| Formula | Space group | System | Theory | Remark | Result | experimental value |
|---|---|---|---|---|---|---|
| Rh$_6$Ca$_2$Li$_6$As$_7$ | P-6, #174 | face: (0 0 1) | a learned potential, on slabs that it relaxed and DFT didn't | - | ⟨γ⟩_Wulff (MLIP-relaxed slabs, not DFT-relaxed) 1.17 J/m²; area fraction of the dominant facet family in the Wulff shape (MLIP-relaxed slabs, no DFT relaxation) 55 %; Wulff shape flatness (MLIP-relaxed slabs, no DFT relaxation) 1.03; Wulff shape elongation (MLIP-relaxed slabs, no DFT relaxation) 1; sphericity Ψ of the Wulff construction from slabs optimized with a machine-learned interatomic potential and not with DFT 0.96; proportion of the equilibrium habit covered by {001} faces, based on MLP-relaxed slabs without DFT re-relaxation 6 % | - |
| BiLa$_3$O$_2$ | I4/mmm, #139 | - | r2SCAN meta-GGA | - | density ρ 7.60 g/cm³; decomposition energy (negative if stable) 96 meV atom⁻¹; cohesive energy per atom 5.71 eV atom⁻¹; DOS(E$_F$) 0.63 per eV per atom | - |
| LaYS$_3$ (lanthanum yttrium sulfide) | Ibca, #73 | (101) surface plane | r2SCAN meta-GGA | - | surface energy γ 0.7 J/m² | - |
| Ga$_2$AgTe$_4$ | R-3m, #166 | - | r2SCAN+rVV10 | - | net magnetic moment μ 0.0 Bohr magnetons per atom | - |
| BiTl$_3$I$_6$ | P2$_1$/c, #14 | - | r2SCAN+rVV10 | - | calculated minimum vertical gap between the valence and conduction bands 2.61 eV | - |
| YBiSc2(BO3)4 | P1 | - | r2SCAN meta-GGA | - | self-trapped hole (STH) binding energy 0.71 eV; depth of the in-gap state of the self-trapped hole 1.87 eV | - |
| Pd7GaAs2 | I4/mmm | - | r2SCAN meta-GGA | - | shear modulus G 48 GPa; Young modulus 131 GPa | - |
| Ca3WO6 | R-3 | - | r2SCAN meta-GGA | - | V/N 14 A^3/atom | Ca3WO6 (P21/c): volume = 12.91 Å³/atom (diffraction) |
| Sn$_3$Ti$_{16}$TeO$_{40}$ | P1, #1 | - | r2SCANh | - | formation energy -3.0 eV atom⁻¹ | - |
| PrTh5H3Se10 | P21/m | - | HSE06 hybrid DFT | 4f levels left out | calculated minimum vertical gap between the valence and conduction bands 1.60 eV | - |
| K$_2$TeO$_4$ (potassium tellurate) | Pbcn, #60 | - | r2SCAN meta-GGA | - | bulk modulus 51 GPa | - |
| Zr12Si8SeS3 | P-1 | - | DFT-LDA | - | formation energy -1.2 eV atom⁻¹ | - |
| MnCdTeO$_6$ | P312, #149 | (0001) surface plane | the study of adsorption in HSE06 (starting from r2SCAN's structures) | - | adsorption energy E$_{ads}$ of H$_2$O calculated with the HSE06 hybrid functional -0.98 eV; adsorption energy E$_{ads}$ of NH$_3$ calculated with the HSE06 hybrid functional -1.19 eV; adsorption energy of H$_2$O relative to that of NH$_3$ at the HSE06 level 0.20 eV | - |
| MnGe | P213 | - | r2SCAN meta-GGA | - | stabilization energy of the lowest collinear or noncollinear state relative to the ferromagnet 19 meV per magnetic atom | - |
| Hg2ScIn3Sn2S12 | C2/m | - | r2SCAN+rVV10 | - | formation energy -0.8 eV atom⁻¹ | - |
| Ru$_2$Mo$_2$TaTi$_2$ | Pnma, #62 | - | r2SCAN meta-GGA | - | bulk modulus 238 GPa | - |